At the PBEsol+D3(BJ) level, 2H-SnS₂ ((0001)-plane biaxial strain: -0.5%) shows an average electron effective mass of 0.36 m₀.
At the PBEsol+D3(BJ) level, cubic InP [F4̄3m] (at a pressure of 2 GPa) shows a theoretical Eg^dir of 0.907 eV. In the lab, InP (sphalerite, F-43m) at ambient pressure shows a band gap of 1.35 eV (at Γ).
According to PET-OMAD-S (machine-learned potential), CaB₆ [Pm3̄m] has a volume per atom of 10 Å³/atom. In experiments on it, the volume is 10.21 Å³/atom (diffraction).
At the DFT-HSE06 level, perovskite MgKF₃ [Pm3̄m] (ε_biax = +2.4% in the (001) plane, all other strains zero) shows a theoretical E_gap of 9.2 eV.